Computed values

orthorhombic Ga2 N1 Sb1 in Pmc2₁ (-2.4% uniaxial strain along [100]) was studied in r2SCAN, where its cell length a equals 3.605 Å, its cell length b equals 6.686 Å, its c-axis length equals 6.157 Å, its volumetric mass density equals 6.158 g/cm³, its average nearest-neighbor distance equals 2.157 Å and its min. Sb–1NN distance equals 2.605 Å.
Within r2SCAN, chalcopyrite ZnSiN₂ (at 2.5 GPa) is found to have a cell length a of 4.427 Å, a c-axis length of 8.270 Å, a volumetric mass density of 4.977 g/cm³, an average nearest-neighbor distance of 1.814 Å, a min. N–1NN distance of 1.741 Å and a longest N bond length in the first coordination shell of 1.741 Å.
Within PBEsol, TiNbC in R3m is found to have a cell length a of 3.094 Å, a c-axis length of 14.48 Å, a volumetric mass density of 6.341 g/cm³ and an average nearest-neighbor distance of 2.120 Å.
Ir2CoNi in I-4m2 was studied in r2SCAN (remark: doubtful: a missing or small moment may come from starting with too little spin, or none), where its cell length a equals 3.621 Å, its c-axis length equals 7.490 Å, its volumetric mass density equals 16.98 g/cm³ and its average nearest-neighbor distance equals 2.561 Å.
monoclinic Cd1 Mg1 Te3 Zn1 in Cm was studied in r2SCAN, where its cell length a equals 7.786 Å, its cell length b equals 4.498 Å, its c-axis length equals 11.44 Å, its volumetric mass density equals 4.980 g/cm³, its average nearest-neighbor distance equals 2.736 Å and its average nearest-neighbor distance around Te (CN = 4) equals 2.765 Å.
Within r2SCAN, orthorhombic Ge1 O8 Si2 Ti1 in Immm (+0.8% biaxial strain in the (001) plane) is found to have a cell length a of 5.627 Å, a cell length b of 6.168 Å, a c-axis length of 6.184 Å, a volumetric mass density of 4.714 g/cm³, an average nearest-neighbor distance of 1.822 Å and a min. Ge–1NN distance of 1.877 Å.
Within r2SCAN, tetragonal Ge1 Si2 in I4̄m2 (-2.4% uniaxial strain along [001]) is found to have a cell length a of 3.924 Å, a c-axis length of 16.10 Å, a volumetric mass density of 3.451 g/cm³, an average nearest-neighbor distance of 2.371 Å, a min. Ge–1NN distance of 2.385 Å and a longest Ge bond length in the first coordination shell of 2.389 Å.
Na3AsS4 in Pmn21 was studied in r2SCAN, where its cell length a equals 8.601 Å, its cell length b equals 7.405 Å, its c-axis length equals 6.792 Å, its volumetric mass density equals 2.089 g/cm³, its average nearest-neighbor distance equals 2.372 Å and its average nearest-neighbor distance around As (CN = 4) equals 2.171 Å.
cubic Al1 Cl6 Cs2 Li1 in Fm3̄m (at 1 GPa) was studied in r2SCAN, where its cell length a equals 9.976 Å, its volumetric mass density equals 3.429 g/cm³ and its average nearest-neighbor distance equals 2.613 Å.
Within r2SCAN, monoclinic C3 Ge1 Si5 Sn3 in Cm is found to have a cell length a of 6.427 Å, a cell length b of 11.13 Å, a c-axis length of 6.492 Å, a volumetric mass density of 4.584 g/cm³, an average nearest-neighbor distance of 2.102 Å and a β (conventional cell) of 109.3 °.
Within r2SCAN, tetragonal Mg2 Si2 Y1 in P4/mmm (+0.8% biaxial strain in the (001) plane) is found to have a cell length a of 4.206 Å, a c-axis length of 5.772 Å, a volumetric mass density of 3.150 g/cm³, an average nearest-neighbor distance of 2.643 Å, a min. Y–1NN distance of 3.185 Å and a longest Y bond length in the first coordination shell of 3.185 Å.
Mg4Se3Te in Cm (+0.5% uniaxial strain along [010]) was studied in r2SCAN, where its cell length a equals 15.78 Å, its cell length b equals 4.336 Å, its c-axis length equals 7.439 Å, its volumetric mass density equals 3.412 g/cm³, its average nearest-neighbor distance equals 2.604 Å and its min. Mg–1NN distance equals 2.568 Å.
Within r2SCAN, NiAl5 in C2/m is found to have a cell length a of 4.706 Å, a cell length b of 8.297 Å, a c-axis length of 4.737 Å, a volumetric mass density of 3.693 g/cm³, an average nearest-neighbor distance of 2.697 Å and a β (conventional cell) of 109.7 °.
trigonal Hf1 Se1 Te1 in P3m1 was studied in r2SCAN+D3(BJ), where its cell length a equals 3.863 Å, its c-axis length equals 6.509 Å, its volumetric mass density equals 7.600 g/cm³, its average nearest-neighbor distance equals 2.739 Å and its average nearest-neighbor distance around Te (CN = 3) equals 2.883 Å.
Within PBEsol, Y2InN in C2/m is found to have a cell length a of 6.036 Å, a cell length b of 3.487 Å, a c-axis length of 8.055 Å, a volumetric mass density of 6.205 g/cm³, an average nearest-neighbor distance of 2.622 Å and an average nearest-neighbor distance around In (CN = 12) of 3.378 Å.
trigonal Na2 P2 Th1 in P3̄m1 (+3% uniaxial strain along [0001]) was studied in r2SCAN, where its cell length a equals 4.362 Å, its c-axis length equals 7.599 Å, its volumetric mass density equals 4.507 g/cm³, its average nearest-neighbor distance equals 2.861 Å, its min. P–1NN distance equals 2.837 Å and its longest P bond length in the first coordination shell equals 3.200 Å.
Within r2SCAN, orthorhombic As2 B3 In2 Sb3 in Imm2 is found to have a cell length a of 3.853 Å, a cell length b of 3.908 Å, a c-axis length of 29.24 Å, a volumetric mass density of 5.861 g/cm³ and an average nearest-neighbor distance of 2.352 Å.
Within r2SCAN, BaCu2Al3 in P6/mmm is found to have a cell length a of 5.674 Å, a c-axis length of 4.126 Å, a volumetric mass density of 4.986 g/cm³ and an average nearest-neighbor distance of 2.741 Å.
Within r2SCAN+D3(BJ), rhombohedral Ag2 Cl6 Zr1 in R3̄ (-1% biaxial strain in the (0001) plane) is found to have a cell length a of 6.519 Å, a c-axis length of 17.67 Å, a volumetric mass density of 3.981 g/cm³, an average nearest-neighbor distance of 2.500 Å, a min. Zr–1NN distance of 2.474 Å and a longest Zr bond length in the first coordination shell of 2.474 Å.
Cd3Zn3SeTe5 in P3m1 (+1% uniaxial strain along [0001]) was studied in HSE06, where its cell length a equals 4.418 Å, its c-axis length equals 22.20 Å, its volumetric mass density equals 5.534 g/cm³, its average nearest-neighbor distance equals 2.692 Å, its min. Zn–1NN distance equals 2.486 Å and its longest Zn bond length in the first coordination shell equals 2.701 Å.
In experiments on ScS (Fm-3m), a = 5.165 Å (NaCl type) and the density is 3.66 g/cm³ (NaCl type, 298 K). B1 ScS was studied in r2SCAN, where its cell length a equals 5.209 Å, its volumetric mass density equals 3.619 g/cm³, its average nearest-neighbor distance equals 2.605 Å and its average nearest-neighbor distance around Sc (CN = 6) equals 2.605 Å.
In experiments on Al1 H6 K2 Li1 (R-3m) at ambient pressure, the density is 1.571 g/cm³. cubic Al1 H6 K2 Li1 in Fm3̄m (at 1.5 GPa) was studied in r2SCAN, where its cell length a equals 7.666 Å, its volumetric mass density equals 1.742 g/cm³, its average nearest-neighbor distance equals 1.985 Å, its min. K–1NN distance equals 2.715 Å, its longest K bond length in the first coordination shell equals 2.715 Å and its volume change equals -4.180 %.
In experiments on Ag1 C1 N1 S1 (Pnnm), a = 7.043, b = 11.219, c = 4.083 Å (diffraction, on the paper's own axes). In experiments on unstrained Ag1 C1 N1 S1 (C2/c), the density is 3.746 g/cm³. Within HSE06, orthorhombic Ag1 C1 N1 S1 in Pnnm (-1.5% biaxial strain in the (001) plane) is found to have a cell length a of 7.093 Å, a cell length b of 11.31 Å, a c-axis length of 4.318 Å, a volumetric mass density of 3.181 g/cm³, an average nearest-neighbor distance of 1.545 Å and a min. C–1NN distance of 1.158 Å.
MgCuAl in Cmcm was studied in r2SCAN, where its cell length a equals 4.056 Å, its cell length b equals 9.446 Å, its c-axis length equals 5.088 Å, its volumetric mass density equals 3.913 g/cm³ and its average nearest-neighbor distance equals 2.562 Å.